Compound & Space group & System & Functional & Remark & Result & observed \\
\hline
cubic Na$_{3}$CoO$_{3}$ & I$\bar{4}$3m, #217 & -0.75% uniaxial strain parallel to [001] & DFT-PBE & - & net magnetic moment μ 0.57 Bohr magnetons per atom & - \\
B2 TiRu & Pm-3m & -0.8% biaxial strain in the (110) plane & DFT-r2SCAN & - & min. optical phonon freq. at Γ (imag. as negative) 228.5 cm^-1 & - \\
SiO2 & Fd-3m & +2.4% uniaxial strain along [111] & PET-OMAD-S+D3(BJ) (machine-learned potential) & - & volume per atom 17.2 Å³/atom & unstrained SiO2 (Fd-3m): volume 15.04 Å³/atom (diffraction) \\
orthorhombic NbVO$_4$ & Cmmm & - & r2SCAN+rVV10 & - & net magnetic moment μ 0.33 Bohr magnetons per atom & - \\
RbFeTiO4 & Imm2 & - & PBE+U & - & formation energy per atom -2.57 eV/atom & - \\
rhombohedral CuTi & R$\bar{3}$m & - & PET-OMAD-S (machine-learned potential) & - & C$_{44}$ 47.42 GPa; Poisson's ratio from the Hill-averaged bulk and shear moduli 0.381; polycrystalline longitudinal elastic wave velocity v$_l$ 4.796 km s⁻¹; polycrystalline transverse sound velocity 2.105 km s⁻¹; θ$_D$^el 295.2 K & Cu0.5Ti0.5 (alloy, amorphous): Debye temperature 326 K (calorimetric, melt-spun ribbon, from low-temperature T^3 term, pulse calorimetry); CuTi (amorphous): Poisson's ratio 0.36 (293 K) \\
NbHfO4 & #115 & (001) biaxial strain, ε = +2% & DFT-PBE & - & volume per atom 11.3 Å³/atom & - \\
D019 GaMn$_3$ & P6$_3$/mmc & at the lattice parameters of Mn$_3$Sn & DFT-PBE & doubtful & net magnetic moment μ 2.17 Bohr magnetons per atom & unstrained GaMn3 (Ni3Sn type (D0_19), P63/mmc): saturation moment per atom 0.015 μB (0 K, from saturation magnetization) \\
trigonal Al$_2$V$_3$Ti$_3$C$_4$ & P3m1 & - & DFT-PBE & - & DOS within ~0.4 eV of E$_F$ 0.445 states/eV per atom & - \\
monoclinic AlScIn$_2$N$_4$ & Cm & - & PET-OMat-S (machine-learned potential) & - & volume per atom 14.2 Å³/atom & - \\
scheelite-type NaO$_4$I & - & biaxially strained by +3% in the (001) plane & optB88-vdW & - & volume per atom 15.0 Å³/atom & unstrained NaO4I (I41/a): volume 14.18 Å³/atom (diffraction) \\
InN & P-6m2 & - & DFT-PBEsol & - & DOS within ~0.2 eV of E$_F$ 0.197 states/eV per atom; mean magnitude of the group velocity on the Fermi surface 3.876 10⁵ m/s; E − E$_{WZ}$ 538.1 meV/atom & - \\
cubic Ta & Im$\bar{3}$m & at 6 GPa & DFT-PBE & - & volume per atom 17.8 Å³/atom & Ta (Im-3m) at ambient pressure: volume 18.06 Å³/atom (diffraction) \\
rhombohedral SnCuO$_3$ & R$\bar{3}$ & - & DFT-PBEsol & not the ground state & DOS within ~0.2 eV of E$_F$ 0.867 states/eV per atom; largest local magnetic moment (spin contribution) 0.557 μ_B & - \\
TaSi5C6 & P3m1 & - & DFT-PBEsol & - & volume per atom 11.0 Å³/atom & - \\
rhombohedral Al$_2$O$_3$ & R3m & -0.75% [11$\bar{2}$0] uniaxial strain & DFT-PBE & - & volume per atom 9.3 Å³/atom & unstrained Al2O3 (R-3c): volume 8.47 Å³/atom (diffraction) \\
SnSi9 & I-4m2 & - & GFN1-xTB (tight binding) & - & min. optical phonon freq. at Γ (imag. as negative) 54.59 cm^-1 & - \\
monoclinic ZrNb$_3$N$_4$ & C2/m & at the lattice parameters of Hf$_3$ZrN$_4$ & TPSS & - & DOS within ~0.2 eV of E$_F$ 0.344 states/eV per atom & - \\
tetragonal KO$_4$Cl & I4$_1$/a & - & HSE06@PBE & - & calculated E$_g$ 7.63 eV & KO4Cl (Pnma): band gap 6.0 eV (approximate value) \\
InGa5Al2N8 & I-4m2 & -0.5% biaxial strain in the (001) plane & DFT-PBEsol & - & lattice constant a 6.374 Å; unit cell dimension c 9.111 Å; density 5.648 g/cm^3; nearest-neighbor distance averaged over all atoms 1.923 Å; shortest N nearest-neighbour distance 1.880 Å; maximum distance from N to its first-shell neighbors 2.086 Å & - \\
tetragonal ordered W$_{0.5}$Mo$_{0.5}$O$_3$ & P4/mmm & - & DFT-PBEsol & - & formation energy per atom -2.04 eV/atom & - \\
trigonal ordered Ga$_{0.5}$Al$_{0.5}$Sb & P3m1 & - & DFT-r2SCAN & - & electron band mass 0.08 mₑ & - \\
NiAs-type CuSn & P6$_3$/mmc & -0.5% [0001] uniaxial strain & DFT-PBEsol & - & DOS within ~0.2 eV of E$_F$ 0.309 states/eV per atom; mean magnitude of the group velocity on the Fermi surface 11.37 10⁵ m/s; strain energy per atom 0.214 meV/atom; uniaxial stress (tension positive) -0.817 GPa & - \\
cubic Ta$_3$SiC$_4$ & P$\bar{4}$3m & +1% [001] uniaxial strain & CHGNet 0.3.0 (machine-learned potential) & - & strain energy per atom 0.175 meV/atom; uniaxial stress (tension positive) 0.353 GPa & - \\
AgAu3 & Pm-3m & on the lattice of CuAu3 & DFT-PBEsol & without LO-TO splitting & maximum zone-center phonon frequency (no LO-TO splitting) 194 cm^-1 & - \\
orthorhombic ordered Sn$_{0.25}$Si$_{0.75}$O$_2$ & Cmmm & -2.4% [001] uniaxial strain & rigid-ion Morse (force field) & - & strain energy per atom 6.905 meV/atom; uniaxial stress (tension positive) -10.25 GPa & - \\
orthorhombic ordered Si$_{0.5}$Ge$_{0.5}$ & Pmma & biaxially strained by -2.4% in the (100) plane & r2SCAN+rVV10 & - & calculated E$_g$ 0.24 eV & Si0.5Ge0.5 (alloy, amorphous): optical gap 1.43 eV (film, hydrogenated a-Si,Ge:H, about 50 at.% Ge, magnetron sputtered, Tauc plot) \\
cubic CoFeVGe & F$\bar{4}$3m & -2.25% [111] uniaxial strain & DFT-PBE & - & net magnetic moment μ 0.49 Bohr magnetons per atom & unstrained CoFeVGe (alloy, Im-3m): saturation moment per atom 0.4481 μB (100 K, magnetization isotherm to 3 T) \\
orthorhombic Cd$_3$Se$_2$Te & Cmc2$_1$ & -3.6% [100] uniaxial strain & HSE06@PBE & - & calculated lowest direct bandgap 1.324 eV & - \\
tetragonal OsCrO$_6$ & P4/mbm & - & DFT-r2SCAN & - & volume per atom 11.9 Å³/atom & - \\
orthorhombic Ru$_2$MoTiSi$_2$ & Pmc2$_1$ & - & DFT-PBEsol & - & DOS within ~0.4 eV of E$_F$ 0.726 states/eV per atom & - \\
rhombohedral Bi$_2$PdPtSc$_2$ & R3m & - & RPBE & - & formation energy per atom -0.86 eV/atom & - \\